First-principles data

With r2SCAN, we obtain for GeMg4O8Si (space group F-43m, no. 216) a hole mass (harmonic mean over directions) of 2.122 m_e and an energy of mixing from Mg2SiO4 and Mg2GeO4 in the Fd-3m structure of 4.913 meV/atom.
Calculations on the (100) surface of HfVO4 (space group C2/m) (12.1 Å film) with r2SCAN yield a surface energy of 1.08 J/m2.
Calculations on alpha-quartz germanium(IV) oxide (space group P3_221, no. 154) with MACE-MPA-0 (machine-learned potential) yield an elastic constant C44 of 31.94 GPa, a Poisson's ratio (Hill average) of 0.239, a longitudinal speed of sound in a polycrystal of 4.336 km/s, a transverse speed of sound in a polycrystal of 2.538 km/s and an elastic Debye temperature of 344.7 K. Experiment gives it a C44 of 38.6 GPa (single crystal, Brillouin scattering), a longitudinal speed of sound of 4.1 km/s (α-quartz, polycrystal) and a transverse speed of sound of 2.55 km/s (α-quartz, polycrystal). Experiment gives GeO2 (amorphous, vitreous) a Poisson's ratio of 0.197 (298 K). Experiment gives GeO2 (tetragonal, P42/mnm) a Debye temperature of 870 K.
With PBEsol, we obtain for a platinum substitutional on nickel in Co2Cu3Ni2 (space group R-3m, no. 166) (12.5% Pt) a lattice constant a of 2.487 Å, a lattice constant c of 43.03 Å, a mean distance from the doped site to its 12 nearest neighbours of 2.506 Å and a change in volume per atom of 1.961 %.